Simulation summary

DFT (PBEsol) gives SnGe₂O₆ (C2, no. 5) (-2% biaxial strain in the (010) plane) a volume of 14.3 Å3/atom.
DFT (LDA) gives In2SbBi (R3m) (+1.6% biaxial strain in the (0001) plane) a volume of 35.4 Å3/atom.
DFT (LDA) predicts that marcasite-type ruthenium diphosphide has a volume of 14.2 Å3/atom. Experiment gives it a volume of 14.42 Å³/atom (diffraction).
r2SCAN+rVV10 predicts that In2S3 (R-3m) (+0.75% biaxial strain in the (0001) plane) has a volume of 22.6 Å3/atom. When unstrained In2S3 (R-3c) is measured, the volume is 21.83 Å³/atom (diffraction).
PET-MAD-S 1.6+D3(BJ) (machine-learned potential) predicts that bismuth tellurochloride (BiTeCl) (P6₃mc, no. 186) has a volume of 32.8 Å3/atom.
DFT (r2SCAN) gives Ni2WSn (Fm-3m) a volume of 14.0 Å3/atom.
DFT (PBEsol) predicts that dicobalt phosphide (Co₂P) (Fm3̄m, no. 225) (+2.25% biaxial strain in the (001) plane) has a volume of 11.4 Å3/atom. Measurements on unstrained Co2P (Pnma) find a volume of 10.92 Å³/atom (diffraction).
PET-OMat-S (machine-learned potential) gives GaB₃N₂As₂ (R3m, no. 160) a volume of 11.5 Å3/atom.
DFT (PBE) gives Ga₂CO (P3m1, no. 156) (at 5 GPa) a volume of 12.4 Å3/atom.
DFT (PBEsol) gives Cd2TeSe (P-4m2) (-1.2% biaxial strain in the (110) plane) a volume of 30.9 Å3/atom.
MACE-MPA-0 (machine-learned potential) gives HfMoV2S8 (P2/m) a volume of 17.9 Å3/atom.
DFT (r2SCAN) gives Si₂GeO₆ (C2, no. 5) (+2.4% biaxial strain in the (001) plane) a volume of 13.5 Å3/atom.